Q: What does PBEsol give for Mn3Nb2Ru3 [Cmmm] (same cell size and shape as Nb2V3Ru3)?
A: The net moment is 0.86 μB per atom.

Q: What does optB88-vdW give for FeGeMn [Pmmn] (under biaxial strain of +0.8% in the (001) plane)?
A: The net moment is 1.60 μB per atom.

Q: What does r2SCAN give for AlCoMn2 [F-43m] (under biaxial strain of +0.75% in the (110) plane)?
A: The net moment is 2.00 μB per atom.
Experimentally, unstrained AlCoMn2 (F-43m) has a saturation moment per atom of 0.4825 μB (polycrystal, spontaneous magnetisation from isotherms at 2 K up to 10 T).

Q: What does AM05 give for CuCrO2 [P63/mmc] (spins up-up-down-down)?
A: The net moment is 0.00 μB per atom.